Computed values

formula & symmetry & system & functional & result & measured \\
\hline
InSb2Te(210) & P4/mmm & - & r²SCAN+rVV10 & WF 4.38 eV & - \\
Mg6Cd3In & P2_1/m & - & r2SCAN & √⟨v_F²⟩ 8.65 10⁵ m/s; ω_p,a 5.14 eV; plasma frequency along the b axis 5.78 eV; ω_p (E ∥ c) 5.36 eV & - \\
Sr2CoGe2O7 & P-42_1m & - & r²SCAN+U, with HSE06's ε∞ & maximum electromechanical coupling coefficient k_t² 0.1 %; piezoelectric voltage coefficient g_33 along the direction of its maximum 18.2 mV m/N; maximum energy harvesting figure of merit e31,f²/ε 0.3 GPa; k²_max (thickness-shear mode) 0.6 % & - \\
Y6RuSe5 & C2/m & - & HSE06 & largest site-resolved magnetic moment 0.17 μB; spontaneous magnetization 0.08 T & - \\
Cu2SiO3 & Cmc2_1 & - & HSE06 & atomic volume 12.7 Å^3/atom & - \\
BaCu2O2 & I4_1/amd & - & r²SCAN+U+rVV10 & shear modulus of elasticity 24 GPa; tensile modulus 65 GPa & - \\
Na2PdP & Cmcm & - & r2SCAN & spectral width of the transparent region above the lowest plasmon frequency 0.00 eV; hyperbolic window width ΔE 0.42 eV; C*_ab 11; L* 60; CIE a* 9; b* 5 & - \\
Fe4Ge & I4/m & - & PBEsol & average current spin polarisation with electron–phonon scattering alone 73 %; largest phonon-limited transport spin polarisation along any direction 75 %; unsigned mean current spin polarisation with phonon scattering alone 73 %; phonon contribution to the resistivity at T = 300 K along the best-conducting axis 16.91 uOhm cm & - \\
Ba3IrN3 & P63/m & - & r2SCAN & bulk modulus B 57 GPa & - \\
SiAsN3 & P2_1 & - & Boltzmann equation in the hybrid HSE06 & off-diagonal fraction κ_OD/κ_L at 300 K from phonon Boltzmann transport at the HSE06 level 0.11 %; ratio of largest to smallest principal lattice thermal conductivity at 300 K from the phonon Boltzmann equation at the HSE06 level 1.24; min. principal κ_L (300 K, BTE, HSE06) 57.65 W m-1 K-1; average phonon broadening relative to mode frequency at 300 K from the BTE with the HSE06 hybrid functional 0.45 %; κ_l,avg (HSE06, T = 300 K) 65.7 W m-1 K-1 & - \\
CaSc2O4 & Pnma & - & phonons at Γ and the response to a field (r²SCAN) & static relative permittivity supplied to AMSET 20.1; effective energy of the polar optical phonons 77 meV & - \\
MgAs2 & C2/m & - & r²SCAN+rVV10 & total magnetic moment per atom 0.00 μB per atom & - \\
V2CAs & P6_3/mmc & - & r2SCAN & heat of formation -0.62 eV/atom & - \\
chalcopyrite CuBSe2 & I-42d & - & r2SCAN & calculated Kane energy parameter of the lowest vertical band-to-band transition 0.00 eV & - \\
Y3Au3Sb4 & I-43d & gap: HSE06 & r²SCAN+rVV10 with the gap of HSE06, with independent particles & thickness for OD 3 at 193 nm 59 nm; film refractive index at 193 nm 1.34; k (film, λ = 193 nm) 1.86 & - \\
2H-MoS2 & - & - & r²SCAN+rVV10 & atomic volume 18.2 Å^3/atom & volume = 17.73 Å³/atom (diffraction) \\